Simulation summary

formula & space group & case & theory & remark & result & lab value \\
\hline
Ca$_{3}$Al$_{2}$O$_{6}$ & I4/mmm, no. 139 & - & PBEsol & - & volume 11 Å³/atom & Ca3Al2O6 (Pm-3m): volume 13.43 Å³/atom (diffraction) \\
Mg2Sc3Zr & P4/mmm & - & HSE06 & - & bulk modulus 57 GPa & - \\
TiSiSb(1 0 0) & P4/nmm, no. 129 & 10.8 Å thick & SOGGA & - & work function 4.3 eV & - \\
Ti3AgTe6 & R-3 & (11-20) surface, 9.8 Å film & HSEsol & - & calculated band gap 0.0 eV & - \\
Hg5Se3Te2 & Imm2 & (010) surface, 11.1 Å film & PBEsol & - & calculated smallest direct gap 0.235 eV & - \\
ordered AlP$_{0.5}$As$_{0.5}$ & C222, no. 21 & Si atom occupying an As lattice site (site 1 of 2), 1 in every 12 substituted & r²SCAN & - & calculated widest gap near the Fermi level 1.544 eV; calculated gap between filled and empty levels 0.000 eV & - \\
Ta2NbCN2 & Cm & W substituting for Ta (site 2 of 4), 1 in 12 & r2SCAN+SOC & - & substitution energy 0.6 eV & - \\
IrPt2 & P-3m1 & (10-10) surface, 21.5 Å film & vdW-DF-cx & - & work function 5.7 eV & - \\
Nb2O5 & Pmmn & - & rVV10 & - & mean electron effective mass 0.67 m_e & Nb2O5 (α): electron mass 4 m_e (oxygen-deficient, n-type, Seebeck effect) \\
Cr$_{5}$Ir & P4/mmm, no. 123 & - & r²SCAN & doubtful & density of states within about 0.2 eV of the Fermi level 0.552 states/eV per atom; spin polarisation near the Fermi level 61.32 %; largest spin moment on one atom 2.149 μB & - \\
Sc$_{4}$PtIn$_{3}$(1 1 0) & P4/mmm, no. 123 & 11.4 Å thick & r2SCAN+SOC & - & work function 3.8 eV & - \\
Ca$_{2}$Pb$_{2}$Te$_{3}$S & I4/mmm, no. 139 & - & r²SCAN & - & density 5.918 g/cm³; mean distance to the nearest neighbour 3.071 Å; lattice constant a 6.360 Å; lattice constant c 12.62 Å; mean distance from Te to its 6 nearest neighbours 3.200 Å; mean distance from S to its 6 nearest neighbours 3.095 Å & - \\
Fe-langasite Sr$_{3}$Fe$_{3}$Si$_{2}$NbO$_{14}$ & - & Sb atom occupying a Si lattice site, 1 in every 6 substituted & HSE06 & not the ground state & calculated widest gap near the Fermi level 2.911 eV; calculated gap between filled and empty levels 0.157 eV; net spin moment of the cell 44 μB; largest spin moment on one atom 4.014 μB & - \\
InGaSe2Te2 & P1 & - & HSE06 & - & volume 30 Å³/atom & - \\
Co$_{2}$Pt$_{3}$Ni & P1, no. 1 & - & HSE06 & - & calculated band gap 0.0 eV & - \\
CaScCuSe3 & P21/m & - & PBEsol & - & formation energy -1.5 eV/atom & - \\
BaSi2 & P4332 & Lu substituting for Ba, 1 in 8 & HSE06 & - & calculated widest gap near the Fermi level 0.402 eV; calculated gap between filled and empty levels 0.000 eV & undoped BaSi2 (orthorhombic): band gap 1.3 eV (polycrystal, resistivity vs temperature) \\
Zr4C2TeSe & P-6m2 & Hf substituting for Zr (site 1 of 2), 1 in 16 & PET-OMAD-S (machine-learned potential) & - & substitution energy 0.2 eV & - \\
CaMg2S3 & P-3m1 & neutral Ca vacancy, 24-atom cell & LDA & doubtful: the moment doesn't fit the electron count, so bands are partly filled on this k-mesh & net spin moment of the cell 1.711 μB; largest spin moment on one atom 0.224 μB & - \\
YCu$_{6}$Ga$_{6}$ & C2/m, no. 12 & Si atom occupying a Ga lattice site (site 3 of 3), 1 in every 12 substituted & SG4 & doubtful: it includes the strain energy of another functional's geometry & substitution energy 0.1 eV & - \\
ZrNiGe half-Heusler(1 1 0) & - & 8.2 Å thick & HSEsol+SOC & - & calculated smallest direct gap 0.438 eV & - \\
TiMoSe$_{4}$ & Cm, no. 8 & - & HSE06+D3(BJ) & doubtful: it includes the strain energy of another functional's geometry & formation energy -0.9 eV/atom & - \\
Y2NiGe & P21/m & - & r²SCAN & - & formation energy -0.7 eV/atom & - \\
Ca$_{2}$Bi$_{2}$Se$_{5}$ & P$\bar{3}$m1, no. 164 & Mg atom occupying a Bi lattice site, 1 in every 8 substituted & OFR2 & doubtful: the moment doesn't fit the electron count, so bands are partly filled on this k-mesh & net spin moment of the cell 0.545 μB; largest spin moment on one atom 0.059 μB & - \\
La$_{5}$Cu$_{4}$Zn & P4/mmm, no. 123 & - & PBEsol & - & bulk modulus 58 GPa & - \\
AgSnAsTe3 & P21/m & - & r²SCAN & - & lattice constant a 8.820 Å; lattice constant b 4.170 Å; lattice constant c 9.820 Å & - \\
TlCuTiTe$_{3}$ & P2$_{1}$/m, no. 11 & - & PBEsol+DMFT & - & largest lasting moment of a d shell in the paramagnet 0.106 μB; largest instantaneous moment of a d shell 1.563 μB & - \\
TiRhPtAu & I$\bar{4}$m2, no. 119 & - & PET-MAD-S 1.6 (machine-learned potential) & - & elastic constant C44 101.2 GPa; Poisson's ratio (Hill average) 0.324; longitudinal speed of sound in a polycrystal 4.511 km/s; transverse speed of sound in a polycrystal 2.302 km/s; elastic Debye temperature 309.2 K & - \\
ordered Ta$_{0.5}$Nb$_{0.5}$Mo(1 1 0) & P4/mmm, no. 123 & 4.5 Å thick & rMS-RPBEl & - & density of states within about 0.2 eV of the Fermi level 1.391 states/eV per atom & - \\
Mg3Nb6O11 & P-3m1 & Cu substituting for Mg (4-fold site), 1 in 6 & DD-RSH-CAM & - & calculated gap between filled and empty levels 0.000 eV & - \\
MgAg$_{2}$SnSe$_{4}$ & I$\bar{4}$2m, no. 121 & - & HSE06 & - & calculated band gap 1.1 eV & - \\
La$_{8}$Ir$_{3}$Te$_{4}$Se & R$\bar{3}$m, no. 166 & neutral La self-interstitial, calculated in a cell of 32 atoms & r2SCAN+rVV10+SOC & - & density of states within about 0.4 eV of the Fermi level 0.663 states/eV per atom & - \\